Crystal  Space group  measured  Functional  Remark  ω_max(Γ) [cm-1]
tetragonal Mg5STe4  I-4, No. 82  -  PBEsol  without LO-TO splitting  308
monoclinic TaAs2  C2/m, No. 12  highest zone-centre phonon 286.3 cm⁻¹ (monoclinic, single crystal, 10 K, polarized Raman scattering)  r²SCAN  without LO-TO splitting  275